First-principles data

- Cs3LaSb2 [Ibam]: HSE06 hybrid DFT calculated least direct gap 1.63 eV
- AgBiI4 [P2/m]: HSE06 hybrid DFT calculated least direct gap 1.89 eV [measured: AgBiI4 (alloy, Fd-3m): smallest direct gap = 1.8 eV (film, UV-vis absorption)]
- osmium sesquisilicide (Os2Si3) [P-4c2]: HSE06 hybrid DFT calculated least direct gap 1.38 eV [measured: Os2Si3 (orthorhombic, Pbcn): band gap = 2.3 eV]
- β-strontium hafnium sulfide: HSE06 hybrid DFT calculated least direct gap 2.32 eV
- sodium manganese trifluoride (NaMnF3) [P1]: HSE06 hybrid DFT calculated least direct gap 4.34 eV, density 3.33 g/cm³ [measured: NaMnF3 (Pnma): density = 3.492 g/cm³ (X-ray density)]
- Rb2NaFeF6 elpasolite: DFT (PBE) calculated least direct gap 1.67 eV
- AuAsTe [Pca2_1]: HSE06 hybrid DFT calculated least direct gap 0.92 eV
- ordered Sr0.5Ca0.5Zn2N2 [P-3m1]: HSE06 hybrid DFT calculated least direct gap 1.77 eV
- ordered CsSnI0.5Br2.5 [Pmc2_1]: HSE06 hybrid DFT calculated least direct gap 1.13 eV [measured: CsSnI0.5Br2.5 (alloy, Pm-3m): band gap = 1.71 eV (diffuse reflectance)]
- Ca2BiI [R-3m]: r2SCAN meta-GGA calculated least direct gap 1.67 eV
- Ca(OH)Cl [P63mc]: HSE06 hybrid DFT calculated least direct gap 6.95 eV
- Ba2HfGeO6 [Fm-3m]: HSE06 hybrid DFT calculated least direct gap 5.96 eV, calculated band gap with spin-orbit coupling 5.90 eV, density 7.92 g/cm³, energy above competing phases 72 meV/atom